Relaxed structures from a DFT study of interstitial Ti in Si3N4 (P63/m)

They can include metastable forms and reference structures, such as a clean host or a free molecule. Learned potentials proposed many of the starting structures, and made any amorphous part.

A periodic cell (N48Si36Ti, charge +3, atomic moments summing to 0.9 μB), relaxed in r2SCAN with forces of up to 0.11 eV/Å left:
85
Lattice="3.8028 -6.5866 5.8122 -7.6055 0 5.8122 -3.8028 -6.5866 -5.8122" pbc="T T T"
N -2.773 -8.785 -2.174
N -6.223 -6.383 -2.175
N -2.414 -4.595 -2.173
N -1.025 -10.989 -0.712
Si -3.593 -9.267 -0.723
N -5.188 -8.588 -0.723
N -9.001 -6.794 -0.711
N -1.38 -6.788 -0.72
Si -6.228 -5.431 -0.724
Si -1.587 -5.067 -0.722
N -4.84 -4.392 -0.721
N -1.383 -1.984 -0.713
Si -0.213 -10.501 0.743
N -7.601 -8.778 0.743
N -2.786 -8.751 0.727
N -0.009 -8.783 0.743
Si -6.001 -8.107 0.726
Si -8.986 -7.741 0.744
Si -1.39 -7.734 0.728
N -6.185 -6.389 0.725
N -2.438 -4.625 0.728
Si -4.017 -3.927 0.727
N -3.801 -2.206 0.743
Si -2.21 -1.524 0.743
Si -2.388 -12.027 2.188
Si -5.321 -11.577 2.185
N -3.76 -10.96 2.186
N -1.004 -11.005 2.19
Si -3.576 -9.234 2.182
N -5.192 -8.607 2.179
N -9.026 -6.803 2.192
N -1.363 -6.783 2.181
Si -6.208 -5.463 2.18
Si 1.281 -5.409 2.184
Si -9.219 -5.094 2.189
Si -1.623 -5.068 2.182
N -7.609 -4.439 2.185
N -4.855 -4.379 2.18
N -0.036 -4.367 2.185
Si -7.366 -2.779 2.185
Si 0.2 -2.646 2.189
N -1.378 -1.959 2.189
N -6.286 -11.305 3.611
Si -0.21 -10.511 3.644
N -7.611 -8.783 3.624
N 0 -8.79 3.624
N -2.789 -8.734 3.641
Si -6.016 -8.114 3.622
Si -8.996 -7.74 3.645
Si -1.376 -7.742 3.623
N -6.169 -6.394 3.639
N 1.521 -6.382 3.611
N -2.451 -4.637 3.641
Si -4.017 -3.911 3.623
N -3.799 -2.195 3.624
N -6.647 -2.076 3.61
Si -2.204 -1.517 3.643
Si -7.83 -10.469 3.667
Si 1.569 -8.135 3.668
Si -5.148 -1.161 3.669
Si -5.391 -11.664 5.112
N -3.807 -10.963 5.093
Si -3.612 -9.246 5.072
N -5.206 -8.586 5.08
N -1.373 -6.804 5.081
Si -6.201 -5.425 5.071
Si 1.387 -5.427 5.11
Si -1.595 -5.093 5.073
N -7.588 -4.395 5.091
N -4.831 -4.377 5.08
N -0.011 -4.405 5.092
Si -7.405 -2.674 5.111
N -6.226 -11.184 6.548
Si -6.044 -8.137 6.513
Si -1.34 -7.754 6.514
N 1.39 -6.389 6.547
Si -4.024 -3.874 6.514
N -6.573 -2.189 6.547
N -2.852 -8.647 6.572
N -6.066 -6.382 6.569
N -2.492 -4.732 6.571
N -5.104 -8.462 7.996
N -1.531 -6.777 7.996
Ti -3.794 -6.597 7.973
N -4.774 -4.526 7.995

A periodic cell (N48Si36Ti, charge -2), relaxed in HSE06 with forces of up to 0.16 eV/Å left:
85
Lattice="3.8028 -6.5866 5.8122 -7.6055 0 5.8122 -3.8028 -6.5866 -5.8122" pbc="T T T"
N -2.791 -8.756 -2.18
N -6.191 -6.383 -2.181
N -2.43 -4.627 -2.181
N -1.093 -10.873 -0.665
Si -3.578 -9.278 -0.726
N -5.163 -8.549 -0.733
N -8.864 -6.797 -0.666
N -1.422 -6.788 -0.733
Si -6.247 -5.437 -0.728
Si -1.586 -5.051 -0.727
N -4.823 -4.431 -0.733
N -1.448 -2.096 -0.67
N -7.596 -8.8 0.731
N 0.013 -8.769 0.735
N -2.792 -8.746 0.728
Si -6.013 -8.114 0.716
Si -1.373 -7.74 0.718
N -6.177 -6.381 0.726
N -2.437 -4.636 0.728
Si -4.018 -3.912 0.715
N -3.819 -2.197 0.731
Si -2.228 -1.538 0.749
Si -0.216 -10.477 0.751
Si -8.962 -7.753 0.751
Si -2.444 -12.011 2.187
N -3.841 -10.99 2.167
N -1.033 -10.988 2.199
Si -3.606 -9.278 2.164
N -5.181 -8.551 2.172
N -8.993 -6.79 2.198
N -1.412 -6.8 2.173
Si -6.232 -5.416 2.164
Si -9.18 -5.058 2.186
Si -1.569 -5.073 2.163
N -7.598 -4.357 2.166
N -4.813 -4.418 2.171
N 0.033 -4.419 2.166
Si 0.215 -2.698 2.186
N -1.379 -1.991 2.198
N -6.242 -11.246 3.649
Si -0.206 -10.493 3.64
N -7.611 -8.809 3.638
N -2.784 -8.777 3.604
N 0.019 -8.779 3.635
Si -6.032 -8.11 3.617
Si -8.98 -7.754 3.639
Si -1.374 -7.758 3.617
N -6.214 -6.379 3.603
N 1.448 -6.375 3.649
N -2.415 -4.611 3.602
Si -4.005 -3.9 3.615
N -3.821 -2.183 3.634
N -6.619 -2.144 3.647
Si -2.223 -1.523 3.64
Si -7.843 -10.558 3.665
Si 1.646 -8.105 3.663
Si -5.218 -1.106 3.663
Si -5.431 -11.697 5.107
N -3.83 -10.994 5.075
Si -3.596 -9.288 5.054
N -5.176 -8.559 5.053
N -1.407 -6.792 5.052
Si -6.246 -5.415 5.051
Si 1.43 -5.445 5.107
Si -1.567 -5.059 5.052
N -7.607 -4.363 5.073
N -4.824 -4.412 5.05
N 0.026 -4.407 5.075
Si -7.412 -2.626 5.105
N -2.731 -8.844 6.465
Si -6 -8.083 6.509
Si -1.403 -7.745 6.508
N -6.3 -6.385 6.461
N -2.382 -4.528 6.462
Si -3.999 -3.934 6.507
N -6.241 -11.201 6.567
N 1.409 -6.394 6.566
N -6.577 -2.172 6.564
Si -3.569 -9.192 7.95
Si -6.167 -5.492 7.949
Si -1.67 -5.087 7.949
N -5.18 -8.525 7.97
N -1.429 -6.813 7.966
N -4.792 -4.422 7.965
Ti -3.801 -6.582 8.802

A periodic cell (N48Si36Ti, charge -2), relaxed in HSE06:
85
Lattice="3.8028 -6.5866 5.8122 -7.6055 0 5.8122 -3.8028 -6.5866 -5.8122" pbc="T T T"
N -2.789 -8.756 -2.185
N -6.189 -6.382 -2.185
N -2.432 -4.627 -2.183
N -1.096 -10.862 -0.665
Si -3.577 -9.274 -0.73
N -5.164 -8.548 -0.733
N -8.856 -6.797 -0.666
N -1.424 -6.789 -0.731
Si -6.243 -5.441 -0.73
Si -1.589 -5.052 -0.729
N -4.82 -4.43 -0.732
N -1.454 -2.103 -0.67
Si -0.214 -10.472 0.749
N -7.595 -8.805 0.735
N 0.015 -8.766 0.737
N -2.791 -8.747 0.726
Si -6.011 -8.118 0.72
Si -8.958 -7.755 0.749
Si -1.372 -7.738 0.722
N -6.177 -6.384 0.725
N -2.438 -4.634 0.727
Si -4.022 -3.912 0.721
N -3.825 -2.196 0.734
Si -2.234 -1.539 0.748
Si -2.437 -12.014 2.182
N -3.83 -10.99 2.165
N -1.031 -10.983 2.195
Si -3.602 -9.276 2.166
N -5.177 -8.549 2.176
N -8.991 -6.792 2.195
N -1.417 -6.798 2.177
Si -6.23 -5.421 2.165
Si -9.185 -5.061 2.183
Si -1.574 -5.071 2.166
N -7.601 -4.367 2.165
N -4.814 -4.42 2.177
N 0.024 -4.412 2.165
Si 0.214 -2.694 2.181
N -1.383 -1.993 2.193
N -6.229 -11.226 3.643
Si -0.208 -10.493 3.639
N -7.608 -8.803 3.641
N -2.78 -8.782 3.609
N 0.014 -8.778 3.639
Si -6.026 -8.11 3.622
Si -8.979 -7.752 3.639
Si -1.376 -7.753 3.622
N -6.217 -6.38 3.608
N 1.428 -6.373 3.644
N -2.415 -4.605 3.608
Si -4.008 -3.903 3.622
N -6.609 -2.163 3.641
N -3.818 -2.187 3.638
Si -2.221 -1.523 3.638
Si -7.839 -10.554 3.668
Si 1.642 -8.104 3.666
Si -5.217 -1.109 3.666
Si -5.426 -11.698 5.101
N -3.825 -10.996 5.071
Si -3.595 -9.292 5.057
N -5.171 -8.555 5.061
N -1.415 -6.79 5.061
Si -6.249 -5.417 5.055
Si 1.431 -5.439 5.101
Si -1.566 -5.056 5.055
N -7.61 -4.366 5.069
N -4.823 -4.419 5.06
N 0.025 -4.403 5.07
Si -7.416 -2.63 5.1
N -2.722 -8.874 6.471
Si -5.997 -8.075 6.515
Si -1.415 -7.746 6.515
N -6.328 -6.381 6.467
N -2.362 -4.505 6.467
Si -3.993 -3.942 6.514
N -6.241 -11.204 6.559
N 1.412 -6.393 6.557
N -6.579 -2.17 6.556
Si -6.174 -5.486 7.949
Si -1.661 -5.084 7.949
Si -3.573 -9.202 7.951
N -5.187 -8.54 7.976
N -1.414 -6.811 7.973
N -4.801 -4.409 7.973
Ti -3.8 -6.581 8.741

A periodic cell (N48Si36Ti, charge -4, net moment 2 μB), relaxed in HSE06 with forces of up to 0.27 eV/Å left:
85
Lattice="3.8028 -6.5866 5.8122 -7.6055 0 5.8122 -3.8028 -6.5866 -5.8122" pbc="T T T"
N -2.834 -8.835 -2.167
N -6.171 -6.383 -2.156
N -2.56 -4.753 -2.031
N -4.853 -4.297 -0.757
N -1.084 -10.928 -0.685
Si -3.626 -9.29 -0.71
N -5.209 -8.62 -0.747
N -8.962 -6.867 -0.74
N -1.463 -6.819 -0.734
Si -6.151 -5.424 -0.679
N -1.387 -1.888 -0.739
Si -1.697 -5.082 -0.616
N -7.607 -8.778 0.688
N -2.845 -8.756 0.746
N -0.044 -8.714 0.725
Si -6.009 -8.146 0.738
Si -1.429 -7.74 0.722
N -5.888 -6.423 0.704
Si -4.043 -3.846 0.69
N -3.803 -2.142 0.7
Si -2.217 -1.482 0.713
Si -0.185 -10.454 0.845
Si -9.016 -7.762 0.756
N -2.492 -4.609 0.806
Si -9.674 -4.289 2.122
N -7.996 -4.158 2.105
Si -2.496 -12.021 2.209
N -3.881 -11.016 2.2
N -1.2 -10.937 2.183
Si -3.659 -9.296 2.203
N -5.276 -8.738 2.166
N -9.052 -6.933 2.198
N -1.482 -6.789 2.188
Si -1.619 -5.066 2.214
N -0.026 -4.407 2.162
N -4.781 -4.276 2.153
Si 0.192 -2.692 2.16
N -1.382 -1.954 2.163
Si -5.652 -5.762 2.372
Ti -7.789 -5.72 3.391
Si -0.184 -10.428 3.502
N -6.281 -11.323 3.636
Si 1.545 -8.002 3.643
Si -8.998 -7.872 3.602
Si -1.472 -7.746 3.639
N -4.721 -6.613 3.601
N 1.364 -6.291 3.645
Si -3.999 -3.878 3.63
N -6.604 -2.177 3.633
N -3.786 -2.175 3.595
Si -2.207 -1.513 3.632
Si -5.192 -1.189 3.627
Si -7.818 -10.524 3.688
N -7.585 -8.85 3.675
N -2.823 -8.834 3.653
N -0.04 -8.693 3.657
Si -5.984 -7.963 3.684
N -2.406 -4.564 3.657
Si -5.858 -5.751 4.821
Si -5.402 -11.751 5.077
N -3.805 -11.057 5.109
Si -3.641 -9.327 5.122
N -1.473 -6.785 5.083
Si 1.371 -5.379 5.112
Si -1.635 -5.069 5.107
N -7.756 -4.39 5.054
N -0.049 -4.405 5.144
N -4.822 -4.328 5.08
Si -7.441 -2.737 5.06
N -5.249 -8.716 5.168
N -6.404 -11.444 6.377
N -2.808 -8.742 6.539
Si -6.05 -8.059 6.543
Si -1.412 -7.74 6.525
N -6.061 -6.341 6.514
N -2.489 -4.663 6.548
Si -4.044 -3.886 6.539
N -6.621 -2.217 6.513
N 1.373 -6.361 6.553
Si -6.207 -5.406 7.943
Si -3.663 -9.185 7.995
N -5.176 -8.316 8.027
N -1.427 -6.815 7.985
Si -1.656 -5.091 7.997
N -4.834 -4.371 8.008

A periodic cell (N48Si36Ti, charge -4), relaxed in HSE06 with forces of up to 0.17 eV/Å left:
85
Lattice="3.8028 -6.5866 5.8122 -7.6055 0 5.8122 -3.8028 -6.5866 -5.8122" pbc="T T T"
N -2.854 -8.851 -2.166
N -6.175 -6.379 -2.159
N -2.595 -4.776 -2.043
N -5.216 -8.624 -0.751
N -4.862 -4.282 -0.758
N -1.079 -10.958 -0.678
Si -3.639 -9.296 -0.704
N -8.956 -6.866 -0.712
N -1.451 -6.831 -0.746
Si -6.149 -5.417 -0.683
N -1.394 -1.873 -0.743
Si -1.725 -5.088 -0.638
N -7.597 -8.771 0.706
N -2.842 -8.759 0.742
N -0.043 -8.72 0.727
Si -6.004 -8.13 0.738
Si -1.425 -7.748 0.721
N -5.857 -6.414 0.683
Si -4.053 -3.853 0.697
N -3.809 -2.148 0.701
Si -2.226 -1.482 0.711
Si -0.188 -10.458 0.839
Si -8.999 -7.758 0.791
N -2.51 -4.635 0.797
N -0.031 -4.411 2.145
Si -9.68 -4.269 2.145
N -7.976 -4.16 2.147
Si -2.498 -12.022 2.205
N -3.882 -11.016 2.205
N -1.2 -10.939 2.177
Si -3.659 -9.296 2.201
N -5.265 -8.727 2.155
N -1.48 -6.792 2.181
Si -1.625 -5.07 2.205
N -4.788 -4.287 2.158
Si 0.179 -2.697 2.156
N -1.391 -1.958 2.16
N -9.002 -6.941 2.263
Si -5.638 -5.808 2.389
Ti -7.72 -5.673 3.363
Si -0.204 -10.423 3.509
N -6.281 -11.337 3.644
N -2.819 -8.836 3.648
Si 1.541 -8.002 3.633
Si -9.011 -7.921 3.634
Si -6.014 -7.907 3.626
Si -1.476 -7.742 3.638
N -4.659 -6.608 3.644
N 1.357 -6.292 3.628
Si -3.996 -3.877 3.625
N -6.609 -2.166 3.642
N -3.789 -2.171 3.596
Si -2.211 -1.511 3.631
Si -5.19 -1.184 3.645
Si -7.822 -10.545 3.691
N -7.601 -8.882 3.694
N -0.044 -8.69 3.654
N -2.398 -4.558 3.651
Si -5.801 -5.731 4.784
N -7.808 -4.372 5.05
Si -5.399 -11.749 5.087
N -3.807 -11.047 5.122
Si -3.659 -9.311 5.109
N -5.265 -8.71 5.142
N -1.472 -6.786 5.085
Si 1.364 -5.39 5.105
Si -1.638 -5.071 5.104
N -0.051 -4.411 5.143
N -4.809 -4.297 5.087
Si -7.452 -2.731 5.068
N -6.387 -11.434 6.398
N -2.815 -8.736 6.533
Si -6.048 -8.058 6.518
Si -1.412 -7.74 6.529
N -6.066 -6.34 6.48
Si -4.031 -3.879 6.545
N -6.622 -2.197 6.525
N 1.36 -6.364 6.552
N -2.482 -4.664 6.551
Si -6.21 -5.411 7.919
Si -3.651 -9.166 7.995
N -5.176 -8.325 8.014
N -1.428 -6.819 7.993
Si -1.655 -5.096 8.003
N -4.831 -4.385 8.001

A periodic cell (N48Si36Ti, charge -3, net moment 1 μB), relaxed in HSE06:
85
Lattice="3.8028 -6.5866 5.8122 -7.6055 0 5.8122 -3.8028 -6.5866 -5.8122" pbc="T T T"
N -2.794 -8.76 -2.178
N -6.189 -6.378 -2.179
N -2.424 -4.626 -2.177
Si -3.58 -9.276 -0.724
N -5.164 -8.545 -0.733
N -1.427 -6.791 -0.735
Si -6.242 -5.437 -0.725
Si -1.585 -5.054 -0.723
N -4.818 -4.431 -0.733
N -1.449 -2.098 -0.651
N -1.093 -10.872 -0.646
N -8.86 -6.797 -0.648
N -7.599 -8.809 0.734
N 0.019 -8.767 0.734
N -2.792 -8.743 0.727
Si -6.018 -8.12 0.715
Si -1.369 -7.74 0.716
N -6.172 -6.384 0.728
N -2.441 -4.637 0.727
Si -4.022 -3.905 0.716
N -3.827 -2.19 0.733
Si -0.211 -10.474 0.761
Si -8.963 -7.758 0.759
Si -2.234 -1.536 0.758
Si -2.437 -12.008 2.188
N -3.832 -10.987 2.165
N -1.026 -10.985 2.209
Si -3.604 -9.275 2.165
N -5.181 -8.552 2.169
N -8.995 -6.794 2.208
N -1.416 -6.8 2.17
Si -6.229 -5.419 2.165
Si -9.179 -5.06 2.187
Si -1.574 -5.072 2.164
N -7.596 -4.363 2.165
N -4.813 -4.419 2.169
N 0.025 -4.416 2.165
Si 0.209 -2.696 2.189
N -1.386 -1.991 2.208
N -6.222 -11.225 3.648
Si -0.197 -10.487 3.643
N -7.616 -8.822 3.639
N -2.776 -8.777 3.599
N 0.034 -8.775 3.638
Si -6.035 -8.121 3.614
Si -8.981 -7.762 3.642
Si -1.364 -7.756 3.616
N -6.215 -6.386 3.6
N -2.42 -4.6 3.599
Si -4.012 -3.89 3.613
N -6.613 -2.169 3.649
N -3.832 -2.171 3.637
Si -2.231 -1.52 3.644
Si -7.845 -10.582 3.669
Si 1.671 -8.095 3.669
N 1.427 -6.367 3.65
Si -5.241 -1.09 3.67
Si -3.595 -9.29 5.046
N -5.172 -8.557 5.046
N -1.413 -6.788 5.044
Si -6.246 -5.416 5.046
Si -1.567 -5.056 5.045
N -4.823 -4.417 5.045
Si -5.428 -11.699 5.107
N -3.826 -10.997 5.072
Si 1.431 -5.441 5.111
N -7.609 -4.365 5.072
N 0.026 -4.404 5.072
Si -7.414 -2.629 5.107
N -2.722 -8.871 6.455
Si -5.988 -8.074 6.509
Si -1.421 -7.738 6.505
N -6.325 -6.382 6.454
N -2.365 -4.51 6.454
Si -3.996 -3.951 6.509
N -6.238 -11.203 6.57
N 1.411 -6.391 6.572
N -6.581 -2.173 6.571
Si -3.564 -9.195 7.948
Si -6.175 -5.495 7.946
Si -1.665 -5.077 7.947
N -5.178 -8.53 7.964
N -1.436 -6.807 7.961
N -4.795 -4.429 7.96
Ti -3.803 -6.586 8.729

A periodic cell (N48Si36Ti, charge +4), relaxed in DD-RSH-CAM:
85
Lattice="3.8028 -6.5866 5.8122 -7.6055 0 5.8122 -3.8028 -6.5866 -5.8122" pbc="T T T"
N -2.772 -8.798 -2.172
N -6.233 -6.376 -2.172
N -2.404 -4.59 -2.171
N -1.019 -10.982 -0.698
Si -3.599 -9.272 -0.722
N -5.195 -8.591 -0.721
N -8.999 -6.802 -0.698
N -1.374 -6.793 -0.721
Si -6.228 -5.423 -0.722
Si -1.579 -5.071 -0.722
N -4.839 -4.383 -0.721
N -1.39 -1.982 -0.698
N -7.6 -8.793 0.747
N -2.788 -8.759 0.726
N 0.003 -8.776 0.747
Si -6.006 -8.1 0.724
Si -1.393 -7.74 0.725
N -6.19 -6.382 0.726
N -2.43 -4.623 0.726
Si -4.01 -3.926 0.724
N -3.812 -2.198 0.747
Si -0.204 -10.496 0.755
Si -8.985 -7.752 0.755
Si -2.218 -1.519 0.755
Si -2.387 -12.019 2.195
Si -5.332 -11.584 2.185
N -3.778 -10.968 2.185
N -1.004 -10.997 2.195
Si -3.584 -9.24 2.175
N -5.204 -8.619 2.175
N -9.02 -6.808 2.195
N -1.346 -6.787 2.175
Si -6.208 -5.453 2.175
Si 1.289 -5.416 2.184
Si -9.214 -5.1 2.196
Si -1.615 -5.073 2.174
N -7.608 -4.421 2.185
N -4.86 -4.361 2.174
N -0.021 -4.377 2.184
Si -7.366 -2.767 2.185
Si 0.192 -2.646 2.195
N -1.385 -1.961 2.196
N -6.322 -11.377 3.611
Si -0.202 -10.509 3.647
N -7.614 -8.796 3.619
N 0.014 -8.785 3.619
N -2.795 -8.739 3.634
Si -6.026 -8.107 3.609
Si -1.377 -7.755 3.61
Si -8.998 -7.746 3.647
N -6.17 -6.388 3.632
N 1.603 -6.377 3.61
N -2.444 -4.639 3.632
Si -4.006 -3.905 3.61
N -3.809 -2.186 3.62
N -6.691 -2.009 3.609
Si -2.208 -1.51 3.647
Si -7.828 -10.475 3.684
Si 1.575 -8.132 3.683
Si -5.153 -1.159 3.684
Si -5.388 -11.677 5.126
N -3.815 -10.956 5.093
Si -3.629 -9.24 5.057
N -5.219 -8.586 5.066
N -1.365 -6.816 5.066
Si -6.187 -5.414 5.056
Si 1.398 -5.417 5.125
Si -1.593 -5.112 5.056
N -7.578 -4.392 5.09
N -4.825 -4.365 5.066
N -0.014 -4.416 5.091
Si -7.418 -2.669 5.125
Si -6.04 -8.131 6.498
Si -1.349 -7.754 6.498
Si -4.02 -3.882 6.499
N -6.218 -11.183 6.555
N -2.898 -8.582 6.572
N -5.986 -6.375 6.569
N 1.384 -6.383 6.554
N -2.526 -4.806 6.569
N -6.574 -2.199 6.554
N -5.065 -8.385 7.995
N -1.617 -6.784 7.996
Ti -3.801 -6.59 7.987
N -4.727 -4.598 7.995

A periodic cell (N48Si36Ti, charge +3, net moment 1 μB), relaxed in DD-RSH-CAM with forces of up to 0.11 eV/Å left:
85
Lattice="3.8028 -6.5866 5.8122 -7.6055 0 5.8122 -3.8028 -6.5866 -5.8122" pbc="T T T"
Ti -3.833 -6.609 -4.26
N -2.8 -8.753 -2.169
N -6.181 -6.356 -2.172
N -2.409 -4.604 -2.158
N -1.014 -10.968 -0.739
Si -3.594 -9.27 -0.698
N -5.166 -8.541 -0.719
N -9.001 -6.804 -0.737
N -1.421 -6.775 -0.716
Si -6.238 -5.412 -0.698
Si -1.574 -5.048 -0.695
N -4.822 -4.415 -0.716
N -1.398 -1.969 -0.742
Si -0.234 -10.426 0.697
N -7.591 -8.786 0.734
N -2.768 -8.782 0.742
N 0.004 -8.756 0.733
Si -6.001 -8.092 0.737
Si -8.915 -7.744 0.702
Si -1.393 -7.725 0.738
N -6.23 -6.373 0.741
N -2.411 -4.577 0.746
Si -4.016 -3.919 0.739
N -3.82 -2.194 0.735
Si -2.258 -1.565 0.687
Si -2.501 -11.986 2.211
Si -5.414 -11.652 2.177
N -0.933 -11.153 2.168
N -3.825 -10.952 2.18
Si -3.609 -9.227 2.191
N -5.183 -8.533 2.188
N -9.196 -6.775 2.172
N -1.42 -6.797 2.19
Si -6.201 -5.421 2.191
Si 1.397 -5.441 2.176
Si -1.606 -5.087 2.193
Si -9.153 -5.006 2.218
N -7.589 -4.376 2.178
N -4.81 -4.405 2.189
N -0.003 -4.413 2.18
Si 0.245 -2.754 2.211
Si -7.393 -2.652 2.176
N -1.263 -1.797 2.162
N -6.247 -11.207 3.633
Si -7.815 -10.472 3.61
N -7.616 -8.753 3.616
N -2.784 -8.781 3.64
N -0.015 -8.795 3.616
Si -6.019 -8.082 3.637
Si 1.573 -8.109 3.607
Si -1.393 -7.747 3.638
N -6.219 -6.361 3.639
N 1.426 -6.382 3.632
N -2.406 -4.594 3.641
Si -3.997 -3.908 3.638
N -6.588 -2.152 3.632
N -3.776 -2.189 3.613
Si -5.17 -1.159 3.61
Si -0.191 -10.498 3.668
Si -8.997 -7.741 3.668
Si -2.214 -1.493 3.667
Si -5.399 -11.675 5.063
N -3.831 -10.974 5.108
Si -3.609 -9.254 5.089
N -5.199 -8.566 5.085
N -1.386 -6.795 5.087
Si -6.214 -5.41 5.088
Si 1.404 -5.412 5.059
Si -1.584 -5.075 5.09
N -7.591 -4.359 5.114
N -4.824 -4.376 5.087
N 0.015 -4.404 5.108
Si -7.417 -2.653 5.06
N -2.796 -8.754 6.537
Si -6.003 -8.078 6.532
Si -1.407 -7.736 6.534
N -6.186 -6.365 6.535
N -2.425 -4.621 6.537
Si -3.999 -3.923 6.533
N -6.345 -11.375 6.563
N 1.604 -6.379 6.565
N -6.678 -1.992 6.564
N -5.195 -8.582 7.98
N -1.373 -6.783 7.983
N -4.845 -4.37 7.982

A periodic cell (N48Si36Ti, charge +2, net moment 2 μB), relaxed in DD-RSH-CAM:
85
Lattice="3.8028 -6.5866 5.8122 -7.6055 0 5.8122 -3.8028 -6.5866 -5.8122" pbc="T T T"
N -2.781 -8.792 -2.182
N -6.229 -6.394 -2.182
N -2.427 -4.607 -2.183
N -1.014 -11.01 -0.722
Si -3.601 -9.274 -0.73
N -5.186 -8.573 -0.727
N -9.033 -6.815 -0.722
N -1.414 -6.8 -0.727
Si -6.235 -5.442 -0.729
Si -1.6 -5.077 -0.73
N -4.835 -4.42 -0.727
N -1.39 -1.969 -0.721
Si -0.209 -10.506 0.739
N -7.619 -8.803 0.734
N -2.789 -8.776 0.719
N 0.001 -8.793 0.733
Si -6.024 -8.119 0.722
Si -8.998 -7.764 0.738
Si -1.389 -7.753 0.721
N -6.21 -6.395 0.72
N -2.438 -4.622 0.719
Si -4.023 -3.921 0.722
N -3.818 -2.198 0.734
Si -2.229 -1.524 0.739
Si -2.411 -12.027 2.184
Si -5.364 -11.623 2.154
N -3.794 -10.984 2.179
N -1.014 -11.016 2.181
Si -3.598 -9.261 2.168
N -5.197 -8.589 2.175
N -9.037 -6.812 2.181
N -1.395 -6.802 2.174
Si -6.225 -5.451 2.168
Si 1.315 -5.429 2.154
Si -9.214 -5.097 2.184
Si -1.614 -5.081 2.168
N -7.619 -4.42 2.179
N -4.844 -4.403 2.175
N -0.024 -4.39 2.179
Si -7.389 -2.742 2.154
Si 0.189 -2.671 2.184
N -1.385 -1.966 2.181
N -6.306 -11.323 3.619
Si -0.223 -10.521 3.637
N -7.611 -8.776 3.626
N -2.807 -8.766 3.624
N -0.028 -8.798 3.626
Si -6.016 -8.099 3.621
Si -1.411 -7.755 3.62
Si -9.004 -7.744 3.637
N -6.192 -6.384 3.624
N 1.525 -6.396 3.617
N -2.436 -4.643 3.624
Si -4.01 -3.939 3.621
N -3.798 -2.219 3.626
N -6.657 -2.077 3.619
Si -2.208 -1.528 3.637
Si -7.842 -10.454 3.65
Si 1.542 -8.16 3.651
Si -5.137 -1.181 3.651
Si -5.396 -11.676 5.101
N -3.823 -10.99 5.071
Si -3.612 -9.276 5.066
N -5.196 -8.574 5.076
N -1.409 -6.81 5.076
Si -6.231 -5.432 5.066
Si 1.377 -5.431 5.1
Si -1.592 -5.086 5.066
N -7.61 -4.394 5.071
N -4.83 -4.411 5.076
N -0.003 -4.411 5.071
Si -7.418 -2.688 5.101
N -6.231 -11.21 6.541
N -2.808 -8.772 6.527
Si -6.031 -8.107 6.515
Si -1.396 -7.765 6.517
N -6.198 -6.381 6.526
N 1.391 -6.386 6.541
N -2.431 -4.641 6.526
Si -4.009 -3.922 6.517
N -6.597 -2.198 6.541
N -5.123 -8.462 7.998
N -1.545 -6.8 8
N -4.771 -4.534 7.999
Ti -3.813 -6.599 8.714

A periodic cell (N48Si36Ti, charge +1, net moment 3 μB), relaxed in DD-RSH-CAM:
85
Lattice="3.8028 -6.5866 5.8122 -7.6055 0 5.8122 -3.8028 -6.5866 -5.8122" pbc="T T T"
N -2.788 -8.784 -2.183
N -6.218 -6.392 -2.183
N -2.431 -4.617 -2.183
N -1.032 -10.982 -0.715
Si -3.6 -9.276 -0.729
N -5.185 -8.57 -0.728
N -8.999 -6.814 -0.715
N -1.419 -6.801 -0.729
Si -6.237 -5.443 -0.729
Si -1.599 -5.075 -0.729
N -4.833 -4.423 -0.729
N -1.406 -1.998 -0.714
Si -0.212 -10.501 0.736
N -7.618 -8.805 0.732
N -2.792 -8.772 0.721
N 0.001 -8.789 0.731
Si -6.025 -8.121 0.722
Si -8.994 -7.764 0.736
Si -1.388 -7.753 0.721
N -6.205 -6.395 0.721
N -2.439 -4.626 0.721
Si -4.024 -3.92 0.722
N -3.821 -2.199 0.732
Si -2.232 -1.528 0.737
Si -2.416 -12.025 2.183
Si -5.382 -11.638 2.156
N -3.802 -10.988 2.177
N -1.018 -11.011 2.182
Si -3.6 -9.267 2.169
N -5.193 -8.58 2.176
N -9.031 -6.811 2.182
N -1.406 -6.804 2.175
Si -6.228 -5.447 2.169
Si 1.337 -5.436 2.156
Si -9.211 -5.093 2.182
Si -1.607 -5.081 2.169
N -7.618 -4.414 2.176
N -4.837 -4.412 2.176
N -0.017 -4.394 2.176
Si -7.394 -2.721 2.156
Si 0.19 -2.675 2.182
N -1.388 -1.972 2.182
N -6.28 -11.287 3.626
Si -7.837 -10.476 3.649
Si -0.221 -10.515 3.636
N -7.612 -8.782 3.628
N -2.804 -8.772 3.623
N -0.02 -8.795 3.628
Si -6.019 -8.104 3.623
Si 1.56 -8.145 3.649
Si -1.405 -7.757 3.622
Si -9.001 -7.749 3.636
N -6.199 -6.385 3.623
N 1.482 -6.391 3.625
N -2.433 -4.637 3.623
Si -4.011 -3.934 3.623
N -3.804 -2.216 3.628
N -6.639 -2.117 3.625
Si -2.215 -1.529 3.636
Si -5.158 -1.174 3.649
Si -5.402 -11.681 5.097
N -3.823 -10.994 5.073
Si -3.609 -9.281 5.069
N -5.191 -8.567 5.075
N -1.418 -6.809 5.076
Si -6.236 -5.432 5.069
Si 1.384 -5.434 5.096
Si -1.59 -5.081 5.068
N -7.613 -4.392 5.073
N -4.827 -4.42 5.076
N 0 -4.41 5.073
Si -7.419 -2.68 5.095
N -6.237 -11.216 6.541
N -2.79 -8.801 6.52
Si -6.025 -8.102 6.52
Si -1.403 -7.763 6.521
N -6.231 -6.382 6.52
N 1.4 -6.387 6.542
N -2.416 -4.612 6.519
Si -4.008 -3.929 6.521
N -6.601 -2.19 6.541
N -5.148 -8.496 7.99
N -1.501 -6.806 7.992
N -4.788 -4.492 7.991
Ti -3.812 -6.598 8.715
